Computed values

With DFT (PBEsol), we obtain for CdRh7 [Fm-3m] (keeping the Rh7In lattice) a density of states within about 0.2 eV of the Fermi level of 1.222 states/eV per atom.
Calculations on ordered PbS0.25Te0.75 [R-3m] with DFT (PBEsol) yield a hole mass (harmonic mean over directions) of 0.129 m_e.
Calculations on AlScYLaO6 [R3] (biaxially strained by +1.6% in the (0001) plane) with HSE06 hybrid DFT yield a calculated smallest direct gap of 5.905 eV.
With MACE-MPA-0 (machine-learned potential), we obtain for Ru8Si [I4/mmm] an elastic constant C44 of 168.9 GPa, a Poisson's ratio (Hill average) of 0.291, a longitudinal speed of sound in a polycrystal of 6.306 km/s, a transverse speed of sound in a polycrystal of 3.423 km/s and an elastic Debye temperature of 473.7 K.
With r2SCAN meta-GGA, we obtain for In12Mn [Im-3] (2 GPa) a magnetic moment of 0.3 μB per atom.
Calculations on ordered In0.5Ga0.5As [Cmmm] (keeping the InGaSb2 lattice) with DFT (PBEsol) (remark: doubtful: a control may not isolate what it is meant to, or may not be quite as described) yield a density of states within about 0.2 eV of the Fermi level of 0.570 states/eV per atom.
Calculations on paraelectric barium monoaluminate (biaxially strained by -2.4% in the (0001) plane) with PBE0 yield a calculated smallest direct gap of 6.683 eV. When BaAl2O4 (P63) is measured, the optical gap is 6.5 eV (roughly, at 10 K, by ultraviolet excitation spectroscopy, on a powder).
With SCAN+rVV10, we obtain for OsCaBa2O6 [I4/m] (remark: not the ground state) a formation energy of -2.6 eV per atom.
With HSE06 hybrid DFT, we obtain for MgLa2CoCd [P4/mmm] a density of states within about 0.2 eV of the Fermi level of 0.563 states/eV per atom.
Calculations on In3CuAl3Ge2 [P-62m] with r2SCAN meta-GGA yield a calculated band gap of 0.0 eV.
Calculations on Al4Au2Sc3 [C2/m] with r²SCAN+SOC yield a volume of 18 Å³ per atom.
With HSEsol, we obtain for Au2KPSe4 [I222] a calculated band gap of 1.7 eV.
With HSE06 hybrid DFT, we obtain for YSe2 [Immm] a calculated band gap of 1.1 eV.
Calculations on MgCoV2 [F-43m] with WC yield a magnetic moment of 0.7 μB per atom.
With r²SCAN+D3(BJ)-ATM, we obtain for TaV2C2 [C2/c] (keeping the Zr2TaC2 lattice) a density of states within about 0.2 eV of the Fermi level of 0.476 states/eV per atom, a spin polarisation near the Fermi level of -11.37 % and a largest spin moment on one atom of 1.439 μB.
Calculations on Sc6TeO12 [R-3] (at 8 GPa) with DFT (PBEsol) yield a volume of 11 Å³ per atom.
Calculations on NiWSc [Imma] with MACE-MPA-0 (machine-learned potential) yield a formation energy of -0.1 eV per atom.
Calculations on IrNdP [I41md] with HSE06 hybrid DFT yield a calculated band gap of 0.0 eV.
With DFT (PBEsol), we obtain for CsCl-type CoSi [Pm-3m] (-4.5% biaxial strain in the (001) plane, other dimensions held) a density of states within about 0.2 eV of the Fermi level of 0.695 states/eV per atom, a mean Fermi velocity of 3.195 10⁵ m/s, a spin polarisation near the Fermi level of -36.51 %, a largest spin moment on one atom of 0.367 μB, an energy relative to the unstrained cell of 65.89 meV/atom and a mean in-plane stress, positive in tension of -25.90 GPa.
Calculations on GaNiCo2 [P4/mmm] with DFT (PBEsol) (remark: doubtful: the cell is unstable against strain in DFT) yield an elastic constant C44 of 120.3 GPa and a Poisson's ratio (Hill average) of 0.355.
With BEEF-vdW, we obtain for Al2NbZr3C2 [P3m1] a volume of 17 Å³ per atom.
Calculations on GaYO3 [Imma] with SevenNet-0+D3(BJ) (machine-learned potential) yield a bulk modulus of 174 GPa.
With SevenNet-l3i5 (machine-learned potential), we obtain for RuLiO3 [R-3c] an elastic constant C44 of 57.12 GPa, a Poisson's ratio (Hill average) of 0.350, a longitudinal speed of sound in a polycrystal of 6.961 km/s, a transverse speed of sound in a polycrystal of 3.346 km/s and an elastic Debye temperature of 517.6 K.
Calculations on Hf3Ru4Zn [R-3m] with DFT (PBEsol) yield a density of 13.31 g/cm³, a mean distance to the nearest neighbour of 2.659 Å, a lattice constant a of 4.476 Å and a mean distance from the Hf site to its first shell of neighbours of 2.871 Å.
With r2SCAN meta-GGA, we obtain for Cd2Ni3Pd3 [Pmmm] a density of states within about 0.2 eV of the Fermi level of 0.757 states/eV per atom, a spin polarisation near the Fermi level of -58.66 %, a shear modulus (Hill average) of 49.36 GPa, a Young's modulus (Hill average) of 133.6 GPa, a largest spin moment on one atom of 0.764 μB and a Poisson's ratio (Hill average) of 0.353.
With DFT (PBEsol), we obtain for Ga2Sc2YN5 [R3m] a hole mass (harmonic mean over directions) of 0.656 m_e.
Calculations on Nb7Ti2 [C2/m] (2 GPa) with r2SCAN meta-GGA yield a bulk modulus of 165 GPa.
Calculations on Al2MgGeO6 [P-3m1] (biaxially strained by -2.4% in the (0001) plane) with HSE06+D3 yield a calculated band gap of 2.3 eV.
With HSE06 hybrid DFT, we obtain for FeYGe2 [Cmcm] a density of states within about 0.2 eV of the Fermi level of 0.585 states/eV per atom.
With DFT (PBEsol), we obtain for LuVNO [P4/mmm] a formation energy of -1.9 eV per atom.
With rSCAN, we obtain for SnRb2BrI3 [I4mm] a calculated band gap of 1.1 eV.
Calculations on boron nitride [Fmm2] with AFQMC yield a cohesive energy of 6.777 eV/atom. In experiments on BN (cubic, F-43m), the cohesive energy is 309 kcal/mol (four-coordinate structure).